First-principles data

NaAlS₂ in R3m | PET-MAD-S 1.6 (machine-learned potential) (remark: doubtful: the cell is unstable against strain in DFT) | elastic constant C11: 114.3 GPa | elastic constant C12: 35.11 GPa | elastic constant C13: 17.23 GPa | elastic constant C33: 140.2 GPa | elastic constant C44: -21.99 GPa
RaSnF6 in R-3 | PBEsol | elastic constant C33: 101.3 GPa | elastic constant C44: 14.73 GPa | Poisson's ratio (Hill average): 0.236 | longitudinal speed of sound in a polycrystal: 3.251 km/s | transverse speed of sound in a polycrystal: 1.911 km/s | elastic Debye temperature: 253.9 K
Ag7Ga in Fmmm | PBEsol | bulk modulus: 116 GPa
Ti₂GeN in P6₃/mmc | LAK (remark: doubtful: it includes the strain energy of another functional's geometry) | formation energy: -1.2 eV/atom
Cd5Hg3S8 in P3m1, -0.8% biaxial strain in the (11-20) plane | PBEsol | calculated band gap: 0.2 eV
LaTlS₂ in R3̄m | r2SCAN | hole mass (harmonic mean over directions): 0.435 m_e | shear modulus (Hill average): 22.63 GPa | Young's modulus (Hill average): 57.95 GPa | elastic constant C11: 81.62 GPa | elastic constant C12: 27.74 GPa
Al5P3As2 in C2 | r2SCAN | formation energy: -0.7 eV/atom
BiVCl₆ in R3̄ | r2SCAN | lattice constant a: 6.330 Å | lattice constant c: 17.33 Å | density: 3.915 g/cm³ | mean distance to the nearest neighbour: 2.432 Å | shortest distance from Bi to its first shell of neighbours: 2.739 Å | longest distance from Bi to its first shell of neighbours: 2.739 Å
ilmenite-type ZnSnO₃, +0.5% uniaxial strain along [0001] | r2SCAN | calculated smallest direct gap: 2.223 eV [lab value: unstrained ZnSnO3 (R-3): optical gap = 3.7 eV (at an unstated temperature, by optical absorption)]
Pt₃Cu₄ in R3m | EAM (force field) | elastic constant C44: 42.23 GPa | Poisson's ratio (Hill average): 0.372 | longitudinal speed of sound in a polycrystal: 3.857 km/s | transverse speed of sound in a polycrystal: 1.742 km/s | elastic Debye temperature: 248.7 K
A15 Mo₃Pt in Pm3̄n | r2SCAN | lattice constant a: 4.990 Å | density: 12.91 g/cm³ | mean distance to the nearest neighbour: 2.569 Å [lab value: a = 4.987 Å (diffraction)]
Pt₃Ni₄Ge₄ in P3m1, +2.4% uniaxial strain along [0001] | PBEsol | volume: 14 Å³/atom
ZrTaMo₂S₈ in Pmm2, +2% biaxial strain in the (010) plane | r2SCAN+rVV10 | volume: 20 Å³/atom
MnFeNi₆ in P4/mmm, at 8 GPa | MACE-MPA-0 (machine-learned potential) | volume: 11 Å³/atom
Pt₆Ni₅Si in Cmmm | r2SCAN | density of states within about 0.4 eV of the Fermi level: 0.928 states/eV per atom | spin polarisation near the Fermi level: -59.21 % | largest spin moment on one atom: 0.932 μB
Cr₂O in Pbcn | LDA (remark: doubtful: it includes the strain energy of another functional's geometry) | formation energy: -0.8 eV/atom